Computed values

At the r²SCAN level, Ba2PbO4 in Pbam (remark: doubtful: it includes the strain energy of another functional's geometry) shows a formation energy of -2.21 eV/atom. According to r2SCAN+D3(BJ), SbGaSe2Te in C2/m has a formation energy of -0.26 eV/atom. According to GGA-PBE, Remeika phase Sn13Co4La3 (remark: doubtful: it includes the strain energy of another functional's geometry) has a formation energy of -0.39 eV/atom. At the GGA-PBEsol level, rock-salt LaS in Fm-3m shows a formation energy of -2.25 eV/atom. In the lab, LaS (Fm-3m) shows a formation enthalpy of -109 kcal/mol (298 K). At the GGA-PBE level, corundum-type In2O3 in R-3c shows a formation energy of -1.48 eV/atom. When In2O3 (R-3c) is measured, the formation enthalpy is -925.92 kJ/mol (α, 298 K). According to GGA-PBEsol, Al2PAs in P3m1 (remark: doubtful: it includes the strain energy of another functional's geometry) has a formation energy of -0.49 eV/atom. According to GGA-PBE, Ta2O5 in Cmmm (remark: doubtful: it includes the strain energy of another functional's geometry) has a formation energy of -2.97 eV/atom. As measured, Ta2O5 (β, orthorhombic) has a formation enthalpy of -3.0313 eV/atom. According to SevenNet-l3i5 (machine-learned potential), ordered FeTe1.5S0.5 in Pm has a formation energy of -0.23 eV/atom. At the GGA-PBEsol level, LiNbS3 in R3c (remark: doubtful: it includes the strain energy of another functional's geometry) shows a formation energy of -0.96 eV/atom. According to GGA-PBE, a sheet of Ta2PdS6 in C2/m (1 layer) (remark: doubtful: it includes the strain energy of another functional's geometry) has a formation energy of -0.91 eV/atom. At the MACE-MPA-0 (machine-learned potential) level, NiCoSi2 in P21 shows a formation energy of -0.54 eV/atom. According to SCAN, TiTaNbHf2C5 in Imm2 (remark: doubtful: it includes the strain energy of another functional's geometry) has a formation energy of -0.92 eV/atom. At the r2SCAN+D3(BJ) level, InBi2SbS6 in Cm shows a formation energy of -0.47 eV/atom. According to r2SCAN+rVV10, Ga2AlRh3Th3 in Amm2 (remark: doubtful: it includes the strain energy of another functional's geometry) has a formation energy of -0.96 eV/atom. At the MACE-MPA-0 (machine-learned potential) level, anatase-type ZrO2 in I41/amd shows a formation energy of -3.51 eV/atom. In experiments on ZrO2 (phase not stated), the formation enthalpy is -1080 kJ/mol (298 K). At the RPBE level, AlN (remark: doubtful: it includes the strain energy of another functional's geometry) shows a formation energy of -1.26 eV/atom. When it is measured, the formation enthalpy is -75.6 kcal/mol (hexagonal, 298 K). At the MACE-MPA-0+D3(BJ) (machine-learned potential) level, antifluorite Li2O shows a formation energy of -2.06 eV/atom. Measurements on it find a formation enthalpy of -598 kJ/mol (298 K, Kubaschewski thermochemical tables). According to SevenNet-0+D3(BJ) (machine-learned potential), CdLi6Cl8 in Fm-3m has a formation energy of -1.85 eV/atom. At the PBEsol+D3(BJ)-ATM level, CdI2-type TiTe2 shows a formation energy of -0.73 eV/atom. As measured, TiTe2 (P-3m1) has a formation enthalpy of -50.9 kcal/mol. At the optB86b-vdW level, Ni2CeSiGe in I4mm (remark: doubtful: it includes the strain energy of another functional's geometry) shows a formation energy of -0.73 eV/atom. According to AM05, ordered Zr0.5Ti0.5Si in Pmn21 (remark: doubtful: it includes the strain energy of another functional's geometry) has a formation energy of -0.94 eV/atom. According to GGA-PBE, InAlSc4N6 in Pmmn has a formation energy of -1.33 eV/atom. At the GGA-PBE level, AlGaAsP in I212121 shows a formation energy of -0.47 eV/atom. At the GGA-PBEsol level, Pt2Mo-type Ni2V shows a formation energy of -0.27 eV/atom.